[HSEsol] (11-20) Sc2C surface [P-3m1], 8.2 Å film: computed bandgap energy = 0.00 eV
[r2SCAN] K2AgVS4 [Fddd]: computed bandgap energy = 1.54 eV
[HSE12s] K2Se5 [C2/m], (010) surface, 12.4 Å film: computed bandgap energy = 1.58 eV
[r2SCAN] YZr3 [P63/mmc]: computed bandgap energy = 0.00 eV
[r2SCAN] stannite Cu2HgGeTe4 [I-42m]: computed bandgap energy = 0.00 eV
[HSE06+D3(BJ)] RhPoAt [C2/m], sheet, 2 layers: computed bandgap energy = 0.84 eV
[r2SCAN-L] In8Al2As8BiSb [Pm]: computed bandgap energy = 0.00 eV
[HSE06] ZrTi2C3 [I4/mmm], (110) surface, 8.9 Å film: computed bandgap energy = 0.00 eV
[HSE06] (010) Sc2S3 surface [Fddd], 5.1 Å film: computed bandgap energy = 2.74 eV; vs lab value: bulk Sc2S3 (Fddd): band gap 2.8 eV
[HSE06] (110) GdPtSi surface [I41md], 5.8 Å film: computed bandgap energy = 0.00 eV
[r2SCAN+SOC] ScHfIrPd [F-43m]: computed bandgap energy = 0.00 eV
[HISS] (010) Y2ScIn3Se6 surface [C2/m], 12.0 Å film: computed bandgap energy = 1.40 eV
[PBEsol+DMFT] Ba3TaNbTiO9 [P3m1]: computed bandgap energy = 0.00 eV
[PBEsol] (001) Ru2Ni surface [Cmcm], 10.5 Å film: computed bandgap energy = 0.00 eV
[HSE06] HfZrRuSi2 [C2/m]: computed bandgap energy = 0.00 eV
[HSE06] K4HClBr2 [P2/m]: computed bandgap energy = 4.82 eV
[PBEsol] (010) YAu6Al surface [C2/m], 4.3 Å film: computed bandgap energy = 0.00 eV
[LDA] ordered Ba0.75Sr0.25O2 [Fmmm]: computed bandgap energy = 1.69 eV
[HSE06] Pd4AgSn [C2/m], (100) surface, 4.2 Å film: computed bandgap energy = 0.00 eV
[HSE06] ZnSnAsSb [Cc], (010) surface, 4.3 Å film: computed bandgap energy = 1.19 eV
[HISS] Pb3CdSeTe3 [Cm], (010) surface, 11.0 Å film: computed bandgap energy = 1.14 eV
[HISS] La3FeAu [C2/m], (010) surface, 3.8 Å film: computed bandgap energy = 0.00 eV
[mBEEF] L10 PdHg: computed bandgap energy = 0.00 eV
[HSE06] ordered Au2Zn0.5Hg0.5GeS4 [Pm]: computed bandgap energy = 1.69 eV
[DD-PBE0] Li4BaSrO4 [C2/m]: computed bandgap energy = 5.85 eV
[HSE06] Sr6TiO8 [Fm-3m]: computed bandgap energy = 4.70 eV
[HSE06] (100) CaRhGa3 surface [I4mm], 6.3 Å film: computed bandgap energy = 0.00 eV
[vdW-DF3-opt2] Ca5ZnO6 [C2/m], (010) surface, 14.9 Å film: computed bandgap energy = 1.78 eV
[HSE06] U3O8 [Cmmm] (remark: doubtful): computed bandgap energy = 1.53 eV; vs lab value: U3O8 (Amm2): band gap 1.89 eV (film, UV-vis spectroscopy)
[HSE06] KUF6 [R-3], (11-20) surface, 7.7 Å film: computed bandgap energy = 4.32 eV
[HSE12] (001) VSnS4 surface [P21/c], 9.3 Å film: computed bandgap energy = 0.00 eV
[r2SCAN+SOC] (110) MgPtCuIn surface [F-43m], 11.2 Å film: computed bandgap energy = 0.00 eV